DFT results

compound & symmetry & theory & bulk elastic modulus [GPa] & measured \\
\hline
wurtzite MgO & P63mc & PBE & 115 & MgO (Fm-3m): bulk modulus 167 GPa (300 K) \\
GaB2As2Sb & P3m1 & r2SCAN & 97 & - \\
rock-salt ScN & Fm-3m, no. 225 & RPBE+SOC & 188 & bulk modulus 221 GPa (powder, synchrotron XRD in a diamond anvil cell to 53.9 GPa) \\
Al$_8$Rh$_2$PtRu & C2/m, no. 12 & PET-OMat-S (machine-learned potential) & 128 & - \\